We ran vdW-DF3-opt2 on Sc<sub>6</sub>Au<sub>4</sub>AlIn intermetallic [I4/mmm] and found that its mean atomic volume is 19.7 Å^3/atom. When CrSn2 [I4/mmm] is calculated with HSE06, the mean atomic volume is 18.2 Å^3/atom. As measured, CrSn2 (Fddd) has a volume of 19.60 Å³/atom (diffraction). We ran SevenNet-l3i5+D3(BJ) (machine-learned potential) on Br<sub>2</sub>NbSe<sub>2</sub> [P-1] and found that its mean atomic volume is 25.6 Å^3/atom. Experiment gives it a volume of 26.08 Å³/atom (diffraction). When Sc<sub>2</sub>Co<sub>3</sub>Al intermetallic [R-3m] is calculated with r2SCAN, the mean atomic volume is 14.0 Å^3/atom. We ran EAM (force field) on PtAg<sub>3</sub> intermetallic [Pm-3m] (under uniaxial strain of +3% in the [111] direction) and found that its mean atomic volume is 16.1 Å^3/atom. We ran AM05 on CaMg<sub>2</sub>La intermetallic [Immm] and found that its mean atomic volume is 30.2 Å^3/atom. We ran PBEsol on Cd<sub>3</sub>SSe<sub>4</sub>Zn<sub>2</sub> [Imm2] and found that its mean atomic volume is 25.0 Å^3/atom. We ran AM05 on CaTi<sub>2</sub>Ga<sub>4</sub> intermetallic [I4/mmm] and found that its mean atomic volume is 17.3 Å^3/atom. We ran LDA on strontium oxide (SrO<sub>3</sub>) [Aea2] (remark: doubtful: it relaxed to a cell whose proportions differ from the given one's by over 8%) and found that its mean atomic volume is 13.3 Å^3/atom. We ran MACE-MPA-0 (machine-learned potential) on MgRh3B [Amm2] and found that its mean atomic volume is 13.6 Å^3/atom. When NaZnSeH [R-3m] (-1.5% biaxial strain in the (11-20) plane) is calculated with r2SCAN, the mean atomic volume is 17.9 Å^3/atom. We ran MACE-MPA-0 (machine-learned potential) on Bi<sub>2</sub>BrClO<sub>2</sub> [P4mm] (remark: doubtful: it relaxed to a cell whose proportions differ from the given one's by over 8%) and found that its mean atomic volume is 22.9 Å^3/atom.